Simulation summary

Task: estimate the DFT (r2SCAN) result for Cs₂NaFeI₆ [P3̄m1].
Answer: maximum spin magnetic moment on a single atom 3.822 μB

Q: What does DFT-PBEsol give for YHfPt₆ [P4/mmm]?
A: The bulk modulus B is 223 GPa.

Task: estimate the DFT (r2SCAN) result for Al₄Se₃S₂ [C2/m].
Answer: ⟨d_NN⟩ (Al site, 6-fold coordination) 2.583 Å

Q: What does BEEF-vdW give for PtBiSe [Pmn2₁]?
A: The E_f is -0.29 eV per atom.

Q: What does SevenNet-l3i5 (machine-learned potential) give for BaCaSn₂O₆ [Amm2]?
A: The cell volume per atom is 14.2 Å3/atom.

Q: What does r2SCAN+D3(BJ) give for C10H10O4S2 [P-1] (at 4 GPa)?
A: The cell volume per atom is 8.3 Å3/atom.
In experiments on C10H10O4S2 (P-1) at ambient pressure, the volume is 10.29 Å³/atom (296 K, diffraction).

Task: estimate the PBE0@PBE result for InGa₂Al₃N₆ [P3m1].
Answer: calculated direct band gap 3.014 eV

Q: What does r2SCAN+D3(BJ) give for ZnSeO₄ [I4₁/a]?
A: The cell volume per atom is 11.4 Å3/atom.

Q: What does GAM give for NbNi₇ [P6̄m2]?
A: The E_f is -0.06 eV per atom.

Task: estimate the r2SCAN+D3(BJ) result for CFN [I4mm] (P = 4 GPa).
Answer: cell volume per atom 12.8 Å3/atom

Task: estimate the DFT-PBEsol result for RuAsSe [P21] (+3% biaxial strain in the (001) plane).
Answer: strain energy 31.43 meV per atom and ⟨σ_∥⟩ (tension positive) 9.235 GPa

Task: estimate the hybrid DFT (HSE06) result for InAl₄PSb₄ [I4̄].
Answer: E_f -0.33 eV per atom

Task: estimate the r2SCAN+D3(BJ)-ATM result for monoclinic Cu₂SiS₃ [Cc] (sheared by +3.6% between the [100] and [010] axes).
Answer: calculated band-gap energy 1.67 eV
As measured, unstrained Cu2SiS3 (Cc) has a band gap of 2.56 eV (powder).

Q: What does DFT-PBEsol give for Fe4PtNi [Cmmm] (+0.8% biaxial strain in the (001) plane)?
A: The average DOS within approximately ±0.2 eV of the Fermi level is 0.947 states/eV per atom, the spin polarisation in the vicinity of the Fermi level is -17.38 %, the maximum spin magnetic moment on a single atom is 2.584 μB, the strain energy is 0.418 meV per atom and the ⟨σ_∥⟩ (tension positive) is 0.989 GPa.

Task: estimate the DFT-PBEsol result for TeO3 [R-3c].
Answer: harmonic mean of the directional hole effective masses 2.758 m_0

Q: What does hybrid DFT (HSE06) give for CsKMgPb [P2₁/m]?
A: The calculated direct band gap is 0.560 eV.

Q: What does HSE06+D3(BJ) give for Ti₃S₄SeTe [P3m1]?
A: The calculated band-gap energy is 0.00 eV.

Q: What does hybrid DFT (HSE06) give for Ag₂ZnSiO₄ [Pc] (+1% isotropic strain within the (010) plane)?
A: The calculated direct band gap is 2.355 eV.

Q: What does DFT (r2SCAN) give for Sc₄Sb₃Se [Cmmm] (-0.5% isotropic strain within the (001) plane)?
A: The cell volume per atom is 24.1 Å3/atom.

Q: What does DFT-PBEsol give for Cu₄Al₅ [P1̄]?
A: The frequency of the lowest Γ-point optical mode (negative values denote imaginary frequencies) is 95.37 cm⁻¹.

Q: What does AM05 give for Co2Pd3Fe [Pmm2] (-1.5% uniaxial strain along [001])?
A: The average DOS within approximately ±0.2 eV of the Fermi level is 1.003 states/eV per atom, the spin polarisation in the vicinity of the Fermi level is -72.72 % and the maximum spin magnetic moment on a single atom is 2.925 μB.

Task: estimate the LDA+U+SOC result for Ce₂Ir₃PdSi₄ [P4̄m2].
Answer: average DOS within approximately ±0.2 eV of the Fermi level 1.216 states/eV per atom and maximum spin magnetic moment on a single atom 0.028 μB

Q: What does WC give for Nb₃Mo₃SnGe [R3]?
A: The cell volume per atom is 16.6 Å3/atom.

Q: What does PET-OMat-S (machine-learned potential) give for rocksalt CdO?
A: The cell volume per atom is 13.7 Å3/atom.
When it is measured, the volume is 12.94 Å³/atom (diffraction).